[PW91] EuGe2-type BaSi₂, ε_biax = -4.5% in the (0001) plane: density of states within about 0.2 eV of the Fermi energy = 0.262 states/eV per atom, average Fermi velocity = 5.615 10⁵ m/s, E(ε) − E(0) = 44.78 meV atom⁻¹, ⟨σ∥⟩ (tension positive) = -6.573 GPa
[GGA-PBEsol] Bi₂RuAlO₆ (Fm3̄m) (remark: doubtful): magnetic moment per atom = 0.06 μ_B/atom
[r²SCAN] Ge2STe (Cm), at 8 GPa: longest S–neighbour distance in the first coordination sphere = 2.525 Å, ΔV/V = -15.42 %
[r²SCAN] Ba₄Fe₂In₂O₉ (Fmmm): calculated Eg sampled on the k-grid (possibly larger than the full-zone gap, set to 0 when less than 0.1 eV) = 1.59 eV
[GGA-PBEsol] AlGe₂TaO₆ (Fm3̄m): CBM effective mass = 0.27 m_e
[rev-vdW-DF2] Zn2SeTe (R3m): CBM effective mass = 0.07 m_e
[rSCAN] LiBiO₃ (R3̄c) (remark: doubtful: it includes the strain energy of another functional's geometry): enthalpy of formation = -1.36 eV/atom
[MACE-MPA-0 (machine-learned potential)] VN (P6₃mc), P = 9 GPa: mean atomic volume = 10.1 Å³/atom [observed: VN (Fm-3m) at ambient pressure: volume 8.82 Å³/atom (293 K, diffraction)]